Calculated properties

TiHfPb₂O₆ [P4mm, No. 99] by DFT-HSE06 -> calculated smallest direct gap 4.009 eV
VTaS₅ [I4mm, No. 107] by DFT-PBE -> density 2.917 g/cm³, mean distance to the nearest neighbour 2.236 Å, lattice constant a 6.318 Å, lattice constant c 11.19 Å, mean distance from the S site to its 2 nearest neighbours 2.290 Å
NiO [R-3m], -1.5% uniaxial strain along [11-20] by PBE+U -> net moment 0.0 μB per atom
Ni₂TiZrSi₄ [Pm, No. 6], (010) in-plane biaxial strain of +1.5% by DFT-PBEsol -> calculated band gap 0.0 eV
Mo₂VS₆, 2D sheet by DFT-PBEsol -> net moment 0.0 μB per atom
CdSn3O4 [Cm], on the lattice of CdZn3O4 by PW91 -> calculated smallest direct gap 0.673 eV
defect chalcopyrite cadmium indium telluride by DFT-PBE -> volume 37 Å³ per atom [experimental value: volume = 34.10 Å³/atom (diffraction)]
Al₂GaSb₃ [P3m1, No. 156] by DFT-r2SCAN -> shear modulus (Hill average) 32.83 GPa, Young's modulus (Hill average) 82.12 GPa, elastic constant C11 103.8 GPa, elastic constant C12 33.34 GPa, elastic constant C13 27.17 GPa
Sc5InN6 [C2/m], -1% biaxial strain in the (100) plane by DFT-PBEsol -> calculated smallest direct gap 1.103 eV
1T-nickel ditelluride [P3̄m1, No. 164], (0001) in-plane biaxial strain of -2% by DFT (LDA) -> volume 21 Å³ per atom [experimental value: unstrained NiTe2 (P-3m1): volume = 22.94 Å³/atom (diffraction)]
hcp Fe [P63/mmc] by MEAM (force field) -> shear modulus (Hill average) 46.78 GPa, Young's modulus (Hill average) 128.8 GPa, elastic constant C11 234.7 GPa, elastic constant C12 157.9 GPa, elastic constant C13 124.5 GPa, elastic constant C33 281.7 GPa [experimental value: Fe (Im-3m): shear modulus = 81 GPa (298 K); Fe (α, Im-3m): Young's modulus = 210 GPa (293 K)]
PbSnMgBr₆ [P312, No. 149], under 4 GPa pressure by DFT-PBEsol -> mean electronic relative permittivity 5.722, long-wavelength refractive index (mean over directions) 2.392
GeSc2Se2Te2 [Imm2], -1% uniaxial strain along [001] by DFT-PBE -> longest distance from Te to its first shell of neighbours 3.120 Å, mean transverse strain 0.126 %
ordered Sc₀.₅In₀.₅N [I4₁/amd, No. 141] by DFT-PBEsol -> volume 12 Å³ per atom
NbVSe₄ [Cmmm, No. 65], (001) in-plane biaxial strain of -2% by DFT-PBEsol -> lattice constant a 8.496 Å, lattice constant b 8.559 Å, lattice constant c 3.414 Å, density 6.149 g/cm³, mean distance to the nearest neighbour 2.435 Å, shortest distance from V to its first shell of neighbours 2.408 Å
NiPtV [Pmmm, No. 47], (001) in-plane biaxial strain of +3% by DFT (LDA) -> density of states within about 0.2 eV of the Fermi level 0.901 states/eV per atom
ordered SnS₀.₅Se₁.₅ [P2/m, No. 10], (001) in-plane biaxial strain of +1.2% by PBE+D3(BJ) -> volume 25 Å³ per atom
Tl₃AsSe₂S [Cm, No. 8], -1.6% [001] uniaxial strain by DFT-PBE -> mean electron mass 0.46 electron masses
NbCrN₂ [P4/mmm, No. 123], antiferromagnetic order between adjacent (001) planes by DFT-PBEsol -> calculated band gap 0.0 eV
PtZrSi₂ [Pmn2₁, No. 31] by PET-OMat-S (machine-learned potential) -> volume 16 Å³ per atom
NiPtFe₂ [Pmmm, No. 47], ε_biax = +3% in the (001) plane, all other strains zero by DFT-PBEsol -> density of states within about 0.2 eV of the Fermi level 0.687 states/eV per atom, mean Fermi velocity 3.899 10⁵ m/s, spin polarisation near the Fermi level -50.35 %, largest spin moment on one atom 2.786 μB, energy relative to the unstrained cell 32.73 meV/atom, mean in-plane stress, positive in tension 13.48 GPa
YRbS₂ [R3̄m, No. 166], (112̄0) in-plane biaxial strain of +2% by DFT-PBE -> energy relative to the unstrained cell 5.784 meV/atom, mean in-plane stress, positive in tension 1.683 GPa
SnGe₂N₄ [Imma, No. 74], (001) in-plane biaxial strain of -1% by DFT-PBEsol -> calculated smallest direct gap 0.888 eV
rock-salt tin selenide [Fm3̄m, No. 225] by rev-vdW-DF2 (remark: doubtful) -> energy relative to the Pnma structure -4.94 meV/atom
InGaAl2O6 [R3], R3 order with 88% unlike pairs by BLYP+D3 (remark: doubtful: it includes the strain energy of another functional's geometry) -> energy of formation -2.5 eV per atom
Ni3Fe [R-3m], -1.2% uniaxial strain along [0001] by DFT-PBEsol -> volume 10 Å³ per atom [experimental value: unstrained Ni3Fe (Pm-3m): volume = 11.14 Å³/atom (diffraction)]
VCr3C4 [Pmmm], on the lattice of VCr3N4 by DFT-PBE -> mean distance to the nearest neighbour 2.065 Å, mean distance from the C site to its 6 nearest neighbours 2.072 Å
Ga3As2Sb [I-4m2] by PET-MAD-S 1.6 (machine-learned potential) -> volume 25 Å³ per atom
IrPt3Si4 [Pm] by MACE-MPA-0 (machine-learned potential) -> volume 15 Å³ per atom
hcp lithium by DFT-PBEsol -> density of states within about 0.2 eV of the Fermi level 0.488 states/eV per atom, mean Fermi velocity 7.628 10⁵ m/s
AgInMo2O8 [I-4], at 10 GPa by HSE06@PBE -> calculated band gap 2.4 eV [experimental value: AgInMo2O8 (phase not stated): optical gap = 2.25 eV (powder, nanostructure, hydrothermal nanosheets, from absorption edge, UV-vis diffuse reflectance)]
CSi₄ [C2/m, No. 12] by DFT-PBE -> density 2.855 g/cm³, mean distance to the nearest neighbour 2.137 Å, lattice constant a 7.079 Å, lattice constant b 2.531 Å, lattice constant c 16.38 Å, β of the conventional cell 99.63 °